crystal & symmetry & case & theory & remark & result & experiment \\
\hline
Sr7Mg4Cd13As16 & P3m1 & - & r²SCAN+rVV10 & - & volume 24.9 Å³ per atom & - \\
Ge15Si8 & No. 223 & - & r²SCAN+rVV10 & - & volume 24.6 Å³ per atom & - \\
Ta5Nb2Ge4C4 & No. 10 & - & DFT (r2SCAN) & - & volume 14.2 Å³ per atom & - \\
Cs8(SH)4(SeH)3F & No. 6 & (112) slab, alternative termination & r²SCAN+rVV10 & perhaps lowered by a distortion & surface energy 0.26 J/m² & - \\
Hg3Bi2Sb2 & No. 166 & - & r²SCAN+D4 & - & volume 30.5 Å³ per atom & - \\
La3ZnAlSeS6 & P21 & - & r²SCAN+rVV10 & - & formation energy -2.01 eV per atom & - \\
Li5AlF8 & No. 186 & - & DFT (r2SCAN) & - & shear modulus 38 GPa; Young's modulus 95 GPa & - \\
CaSiN2 & No. 61 & - & hybrid DFT (HSE06) & - & computed least direct gap 4.86 eV & optical gap 4.5 eV (at an unstated temperature, by diffuse reflectance) \\
K3Cu3Sb2 & No. 166 & compare: mixture & BEEF-vdW against the same mixture & - & energy in BEEF-vdW above the mixture of its competing phases 8 meV per atom & - \\
Pt4Cu3 & R-3m & - & DFT (r2SCAN) & - & density 16.61 g/cm³; energy above competing phases 14 meV/atom; cohesive energy 5.07 eV/atom; states at Fermi level 0.66 per eV per atom & - \\
La12W4O25Cl10 & No. 1 & - & hybrid DFT (HSE06) & - & computed least direct gap 3.81 eV & - \\
PbScS2 & No. 166 & - & DFT (r2SCAN) & - & density 5.71 g/cm³; energy above competing phases 105 meV/atom; cohesive energy 4.63 eV/atom; states at Fermi level 0.20 per eV per atom & - \\
AuZnAl & No. 216 & H_{i} & DFT (r2SCAN) & - & volume that one added H atom takes up 1.6 Å³; change of the cell's net moment with one H atom added 0.00 μB & - \\
PuMg7B16 & No. 191 & - & DFT (r2SCAN) & - & largest atomic moment 3.88 μB; magnetisation 0.00 T; size of the spin polarisation at Fermi level 0.00 %; lead of parallel spins over the best other order -22 meV per magnetic atom & - \\
Li11Mg2Ga5Al6O24 & No. 12 & - & DFT (r2SCAN) & - & density 4.18 g/cm³; energy above competing phases 28 meV/atom; cohesive energy 5.23 eV/atom & - \\
ScZrN2 & No. 65 & - & DFT-PBEsol & - & volume 11.4 Å³ per atom & - \\
Bi3Al5O12 & Ia-3d & (110) surface & DFT (r2SCAN) & - & surface energy 1.35 J/m² & - \\
ThMg35B72 & No. 191 & - & DFT (r2SCAN) & metallic, and in good metals electrons carry most of the heat & Debye mean of the sound speeds 6.96 km/s; highest sound speed in any direction 12.17 km/s; lowest sound speed in any direction 4.97 km/s; acoustic impedance of a polycrystal 30.6 MRayl; least lattice thermal conductivity at 300 K by Cahill's model 1.72 W/(m K) & - \\
KEuF4 & No. 62 & - & hybrid DFT (HSE06) & - & computed least direct gap 4.98 eV & - \\
InGaN2 & Pmc21 & (110) surface & r²SCAN+rVV10 & - & ionization potential 5.42 eV & - \\
CoAs & No. 62 & - & DFT (r2SCAN) & - & largest atomic moment 0.38 μB; magnetisation 0.15 T; size of the spin polarisation at Fermi level 48 %; lead of parallel spins over the best other order 11 meV per magnetic atom & - \\
Sc4ThGeN3 & No. 63 & - & DFT (r2SCAN) & - & density 6.06 g/cm³; cohesive energy 6.13 eV/atom; states at Fermi level 0.453 per eV per atom & - \\
Fe4BAs2 & No. 140 & compare: mixture & LDA against the same mixture relaxed again & - & energy in LDA above the mixture of its competing phases 91 meV per atom & - \\
NaCr4Ru(CO)20(C2HNF2)3(CN)F2 & No. 1 & - & r²SCAN+rVV10 & - & net magnetic moment 0.06 μB per atom & - \\